- HfMn₂BaO₆ (R3): r²SCAN (remark: doubtful: it includes the strain energy of another functional's geometry) formation energy per atom -2.75 eV per atom
- HfSnSSe₃ (Pm): PBE+D3(BJ) formation energy per atom -0.87 eV per atom
- CuAgRbBr₄ (I4̄m2): r²SCAN (remark: doubtful: it includes the strain energy of another functional's geometry) formation energy per atom -0.87 eV per atom
- h-magnesium oxide (P6₃/mmc): r²SCAN formation energy per atom -2.91 eV per atom; vs experimental value: MgO (Fm-3m): formation enthalpy -600 kJ/mol, or -3.11 eV/atom (powder, tabulated experimental enthalpy)
- ZrSiO4 (P2): SevenNet-l3i5+D3(BJ) (machine-learned potential) formation energy per atom -2.94 eV per atom; vs experimental value: ZrSiO4 (phase not stated): formation enthalpy -2023.8 kJ/mol (298 K)
- SnCuO2 (P4mm): r²SCAN (remark: doubtful: it includes the strain energy of another functional's geometry) formation energy per atom -0.89 eV per atom
- Nb₅C₆ (P6₃/mcm): LDA (remark: doubtful: it includes the strain energy of another functional's geometry) formation energy per atom -0.10 eV per atom
- Pd₃Na₂Se₄ (Fddd): RPBE formation energy per atom -0.56 eV per atom
- HgPt₅P (P4/mmm): GGA-PBE formation energy per atom -0.20 eV per atom
- Co₁₀La₄PrP₁₀ (I4/mmm): GGA-PBE formation energy per atom -1.01 eV per atom
- Tl2NiSnTe4 (I-42m): LDA (remark: doubtful: it includes the strain energy of another functional's geometry) formation energy per atom -0.04 eV per atom
- SnPb3Ge4 (P-43m): GGA-PBEsol formation energy per atom 0.21 eV per atom
- MoRe₂O₉ (Cmmm): RPBE (remark: doubtful: it includes the strain energy of another functional's geometry) formation energy per atom -1.59 eV per atom
- K2ZnSiH8 (P3m1): PBE+D3(BJ) formation energy per atom -0.01 eV per atom
- Cd₄SSe₃ (P3m1): GGA-PBEsol formation energy per atom -0.58 eV per atom
- Co₃IrSi₄ (R3): LDA (remark: doubtful: it includes the strain energy of another functional's geometry) formation energy per atom -0.68 eV per atom
- HgCTe₂ (R3m): rev-vdW-DF2 formation energy per atom 0.88 eV per atom
- CaF₂ (calcium fluoride) (Fm3̄m): r²SCAN (remark: doubtful: it includes the strain energy of another functional's geometry) formation energy per atom -4.24 eV per atom; vs experimental value: formation enthalpy -1219.6 kJ/mol (fluorite, 298 K)
- InScN2 (P4/mmm): PET-MAD-S 1.6 (machine-learned potential) formation energy per atom -1.05 eV per atom
- SrGa₂ (strontium digallide) (P6/mmm): rSCAN (remark: doubtful: it includes the strain energy of another functional's geometry) formation energy per atom -0.58 eV per atom
- Cu2PbPAs (P4mm): PET-OMAD-S (machine-learned potential) formation energy per atom 0.08 eV per atom
- Al6N5As (P3m1): PET-MAD-S 1.6 (machine-learned potential) formation energy per atom -1.26 eV per atom
- VNbCe₂O₈ (I4̄): GGA-PBEsol formation energy per atom -3.03 eV per atom
- Ba2Ru2N3F3 (Fmm2): AM05 (remark: doubtful: it includes the strain energy of another functional's geometry) formation energy per atom -1.30 eV per atom